Computed values

DFT (PBEsol) run on CaNiN [P42/mmc] finished: atomic volume = 14.3 Å3/atom [measured: volume 14.98 Å³/atom (diffraction)]
r2SCAN meta-GGA run on CaIr4CdB4 [F222] finished: atomic volume = 14.3 Å3/atom
r2SCAN+rVV10 run on Cs2TeI4Br2 [I4/mmm] finished: atomic volume = 41.6 Å3/atom
r2SCAN meta-GGA run on LaPd2P2 [I4/mmm] finished: atomic volume = 17.6 Å3/atom
HSE06 hybrid DFT run on NaCaRe3O12 [P63/m] finished: atomic volume = 16.7 Å3/atom
r2SCAN meta-GGA run on Fe8N7 [R3m] finished: atomic volume = 10.8 Å3/atom
r2SCAN+U run on Li2MnCrO4 [C2/c] finished: atomic volume = 8.9 Å3/atom
DFT (PBE) run on TiV [Pm-3m] finished: atomic volume = 15.8 Å3/atom
DFT (PBE) run on LiReO4 [F-43m] finished: atomic volume = 25.8 Å3/atom [measured: LiReO4 (P-1): volume 14.47 Å³/atom (diffraction)]
r2SCAN meta-GGA run on ZnBe2N2 [R3m] finished: atomic volume = 8.2 Å3/atom
r2SCAN meta-GGA run on LiBa2ReN4 [P21/m] finished: atomic volume = 17.3 Å3/atom
HSE06+D3 run on rhombohedral BiI3 [R-3] finished: atomic volume = 40.3 Å3/atom [measured: volume 42.23 Å³/atom (diffraction)]